Simulation summary

## zinc-blende BeSe
r2SCAN results
mean atomic volume: 17.2 Å³/atom

## Li$_2$TlAsS$_4$ (I$\bar{4}$2m)
PBEsol results
mean atomic volume: 21.6 Å³/atom

## Ge$_2$Sn$_3$ (R3m), +1.5% biaxial strain in the (0001) plane
r2SCAN results
mean atomic volume: 30.8 Å³/atom

## RhIr$_3$ (Cmmm)
r2SCAN+SOC results
mean atomic volume: 14.1 Å³/atom

## RhO$_2$F$_6$ (P$\bar{1}$), at 2 GPa
r2SCAN+D3(BJ) results
mean atomic volume: 12.4 Å³/atom
measured: RhO2F6 (P-1) at ambient pressure: volume 12.90 Å³/atom (diffraction)

## Zr$_8$Co$_2$NiPt (P422)
HSE06 results
mean atomic volume: 18.7 Å³/atom

## YPd (Cmcm)
MACE-MPA-0 (machine-learned potential) results
mean atomic volume: 22.9 Å³/atom

## SnSe (R$\bar{3}$m)
LDA results
mean atomic volume: 26.6 Å³/atom
measured: SnSe (Fm-3m): volume 27.27 Å³/atom (diffraction)

## GaBr2I (P63/mmc), -1.5% biaxial strain in the (11-20) plane
PBEsol results
mean atomic volume: 39.1 Å³/atom

## RbScHgBr$_6$ (P312)
PBEsol results
mean atomic volume: 35.9 Å³/atom

## L12 PtNi3 (Pm-3m), +2% biaxial strain in the (110) plane
PBEsol results
mean atomic volume: 12.0 Å³/atom

## CsInO$_2$ (R$\bar{3}$m)
r2SCAN results
mean atomic volume: 17.0 Å³/atom

## MgPb$_2$S$_2$Se (I4/mmm), at 8 GPa
LDA results
mean atomic volume: 21.1 Å³/atom

## HgZn$_4$SSe$_4$ (I$\bar{4}$m2)
r2SCAN+rVV10 results
mean atomic volume: 23.0 Å³/atom

## PdCo$_8$ (I4/mmm)
PET-OMat-S (machine-learned potential) results
mean atomic volume: 11.4 Å³/atom

## B2 FeSi, at 3 GPa
HSE06 results
mean atomic volume: 9.9 Å³/atom

## AgZnInTe3 (P1)
PBEsol results
mean atomic volume: 31.2 Å³/atom

## LiCuGa2S4 (I-42m)
PBEsol results
mean atomic volume: 18.8 Å³/atom

## NbPt$_3$ (P6$_3$/mmc)
MACE-MPA-0 (machine-learned potential) results
mean atomic volume: 15.9 Å³/atom
measured: NbPt3 (P21/m): volume 15.35 Å³/atom (diffraction)

## In2LuAlS6 (R3)
optB88-vdW results
mean atomic volume: 21.7 Å³/atom

## Y$_3$SbAsSe (C2)
PBEsol results
mean atomic volume: 25.2 Å³/atom

## LaPb$_3$ (R$\bar{3}$m)
r2SCAN results
mean atomic volume: 30.3 Å³/atom
measured: LaPb3 (Pm-3m): volume 30.16 Å³/atom (diffraction)

## In2AlGaP3As (Cm)
MACE-MPA-0+D3(BJ) (machine-learned potential) results
mean atomic volume: 23.6 Å³/atom

## CdHg3SSeTe2 (No. 8)
PET-MAD-S 1.6 (machine-learned potential) results
mean atomic volume: 31.4 Å³/atom